{"compound": "Si₂Se", "space_group": "Cmcm", "method": "r²SCAN+D4", "exfoliation energy [meV/Å²]": 15.1, "exfoliation energy without the dispersion term [meV/Å²]": 4.57}
{"compound": "Cu2MgSiTe4", "space_group": "I-42m", "method": "the study of doping limits (r²SCAN, against HSE06's band edges)", "n-type doping limit below the conduction-band bottom [eV]": 0.96, "p-type doping limit above the valence-band top [eV]": -0.05}
{"compound": "Cu₂MgSnTe₄", "space_group": "I4̄2m", "method": "DD-RSH-CAM with spin-orbit coupling", "calculated excess of the least direct gap over the band gap by DD-RSH-CAM [eV]": 0.00}
{"compound": "BaWO₄", "space_group": "P2₁/c", "method": "r²SCAN+rVV10", "bulk modulus [GPa]": 80, "observed": "BaWO4 (scheelite, I41/a): bulk modulus = 52 GPa (300 K, powder x-ray diffraction under pressure)"}
{"compound": "DyCuIn(112̄1) surface", "space_group": "P6̄2m", "method": "BEEF-vdW, on RPBE's structures", "adsorption energy of OH by BEEF-vdW [eV]": -2.09, "adsorption energy of Cl by BEEF-vdW [eV]": -2.52, "adsorption energy of Cl less that of OH by BEEF-vdW [eV]": -0.42}
{"compound": "Zr₃Si(001) surface", "space_group": "P4₂/n", "method": "r²SCAN+rVV10", "surface energy [J/m²]": 2.06}
{"compound": "MoS₇F₄₈", "space_group": "Im3̄m", "method": "rev-vdW-DF2", "volume [Å³ per atom]": 15.0}
{"compound": "ZrTaC₂", "space_group": "R3̄m", "method": "r²SCAN+rVV10", "volume [Å³ per atom]": 11.9}